DFT results

formula & space group & case & method & remark & result & expt. \\
\hline
HfTa$_{2}$VO$_{8}$ & C222 & pressurized to 6 GPa & HSE06 hybrid DFT & - & largest local magnetic moment (spin contribution) 2.490 Bohr magnetons & - \\
MoClI$_{3}$ & P6$_{3}$mc & - & PBEsol+SOC & - & largest local magnetic moment (spin contribution) 1.475 Bohr magnetons; maximum absolute site-resolved orbital moment m$_{orb}$ 0.074 Bohr magnetons & - \\
V$_{2}$WFe$_{3}$Co$_{6}$ & R3m & - & DFT (PBE) & - & largest local magnetic moment (spin contribution) 1.840 Bohr magnetons & - \\
AmOI & - & two-dimensional crystal & HSE06 hybrid DFT & - & largest local magnetic moment (spin contribution) 5.424 Bohr magnetons & - \\
Na$_{2}$CoSnSe$_{4}$ & I$\bar{4}$ & - & HSE06 hybrid DFT & - & largest local magnetic moment (spin contribution) 2.473 Bohr magnetons & - \\
MgZrCoIn & F$\bar{4}$3m & using the MgZrIrIn cell parameters & r2SCAN+rVV10 & doubtful & largest local magnetic moment (spin contribution) 0.000 Bohr magnetons & - \\
NiMoF$_{6}$ & R$\bar{3}$ & under uniaxial strain of +2.4% in the [0001] direction & DFT (PBEsol) & - & largest local magnetic moment (spin contribution) 1.515 Bohr magnetons; E(ε) − E(0) 1.351 meV atom⁻¹; uniaxial stress (tension positive) 1.477 GPa & - \\
EuHCl (europium hydride chloride) & P4/nmm & - & WC & - & largest local magnetic moment (spin contribution) 6.826 Bohr magnetons & - \\
Fe2Ga2S5 & P-3m1 & - & DFT-LDA & not the ground state & largest local magnetic moment (spin contribution) 0.000 Bohr magnetons; electronic DOS in a window of about ±0.2 eV centered on the Fermi energy 0.905 states/eV per atom; spin polarization near the Fermi level -64.26 % & - \\
La$_{4}$MnPdN$_{4}$ & Cmmm & - & HSE03 & - & largest local magnetic moment (spin contribution) 3.857 Bohr magnetons & - \\
PbMnO$_{2}$ & R$\bar{3}$m & - & r2SCAN meta-GGA & - & largest local magnetic moment (spin contribution) 4.510 Bohr magnetons & - \\
BiVCl$_{6}$ & R$\bar{3}$ & - & LAK & - & largest local magnetic moment (spin contribution) 1.867 Bohr magnetons & - \\
NaBa$_{2}$Fe$_{2}$N$_{3}$ & C2/c & - & r2SCAN meta-GGA & - & largest local magnetic moment (spin contribution) 2.748 Bohr magnetons & - \\
CrAl & Fd$\bar{3}$m & (110) biaxial strain, ε = -1.5% & rMS-RPBEl & - & largest local magnetic moment (spin contribution) 2.542 Bohr magnetons; E(ε) − E(0) 4.918 meV atom⁻¹; average of the two in-plane principal stresses (tension taken as positive) -3.966 GPa & - \\
Sm$_{6}$O$_{6}$TeS$_{2}$ & P$\bar{3}$1m & - & DFT (PBEsol) & - & largest local magnetic moment (spin contribution) 5.077 Bohr magnetons & - \\
CoCuAl$_{4}$O$_{8}$ & F$\bar{4}$3m & - & PBEsol+SOC & - & largest local magnetic moment (spin contribution) 2.672 Bohr magnetons; maximum absolute site-resolved orbital moment m$_{orb}$ 0.156 Bohr magnetons & - \\
TiMnTe$_{4}$ & P$\bar{3}$m1 & - & HSE06 hybrid DFT & - & largest local magnetic moment (spin contribution) 3.793 Bohr magnetons & - \\
C$_{8}$H$_{20}$AsLiO$_{4}$ & C2/c & pressurized to 3 GPa & mTASK & - & largest local magnetic moment (spin contribution) 0.833 Bohr magnetons & - \\
CrTeBr & C2/m & - & r2SCAN meta-GGA & - & largest local magnetic moment (spin contribution) 3.354 Bohr magnetons & - \\
Cs$_{2}$MnF$_{5}$ & P4/mmm & (001) biaxial strain, ε = +1.5% & r2SCAN meta-GGA & not the ground state & largest local magnetic moment (spin contribution) 3.305 Bohr magnetons & - \\
CsOsF$_{6}$ (caesium hexafluoroosmate(V)) & R$\bar{3}$m & under uniaxial strain of +0.5% in the [1$\bar{1}$00] direction & rVV10 & - & largest local magnetic moment (spin contribution) 2.191 Bohr magnetons & - \\
CrCl2 & Cmc21 & - & DFT-LDA & not the ground state & largest local magnetic moment (spin contribution) 3.356 Bohr magnetons & CrCl2 (Pnnm): ordered moment 3.68 μB (for Cr, 4.2 K) \\
Co$_{2}$Pt$_{2}$NiAl$_{5}$ & Amm2 & under uniaxial strain of +1.2% in the [010] direction & HSE06 hybrid DFT & doubtful & largest local magnetic moment (spin contribution) 1.350 Bohr magnetons & - \\
Cu$_{2}$CoI$_{4}$ & Fmm2 & (001) biaxial strain, ε = +0.75% & HSE06 hybrid DFT & - & largest local magnetic moment (spin contribution) 2.562 Bohr magnetons; median energy of optical excitations 7.778 eV & - \\
Cr$_{2}$FeCo$_{9}$N$_{3}$ & P$\bar{3}$m1 & - & HSE06 hybrid DFT & - & largest local magnetic moment (spin contribution) 3.612 Bohr magnetons & - \\
GdSH & P$\bar{6}$m2 & - & DD-r2SCANH & - & largest local magnetic moment (spin contribution) 6.807 Bohr magnetons & - \\
RbAmO$_{2}$F$_{2}$ & R$\bar{3}$m & (11$\bar{2}$0) biaxial strain, ε = +1.5% & HSE06 hybrid DFT & - & largest local magnetic moment (spin contribution) 3.519 Bohr magnetons & - \\
CrVO4-type PVO4 & Cmcm & spins parallel & HSE06 hybrid DFT & - & largest local magnetic moment (spin contribution) 1.883 Bohr magnetons & PVO4 (Cmcm): ordered moment 0.8 μB (for V, 2 K, neutron powder diffraction) \\
Rh2O3(II)-type diiron trioxide & Pbcn & (100) biaxial strain, ε = -2.25% & HSE06 hybrid DFT & - & largest local magnetic moment (spin contribution) 4.258 Bohr magnetons & unstrained Fe2O3 (α, R-3c): ordered moment 4.9 μB (for Fe) \\
In$_{2}$VF$_{6}$ & C2/m & AFM, alternating (110) planes & DFT (PBEsol) & - & largest local magnetic moment (spin contribution) 1.022 Bohr magnetons; energy relative to the ferromagnetically initialized configuration -15.51 meV per V atom & - \\
LiY2RuO6 & C2/m & at 5 GPa & HSE06 hybrid DFT & - & largest local magnetic moment (spin contribution) 2.144 Bohr magnetons & - \\
Tl$_{2}$NiSnTe$_{4}$ & I$\bar{4}$2m & - & HSE06 hybrid DFT & - & largest local magnetic moment (spin contribution) 1.380 Bohr magnetons & - \\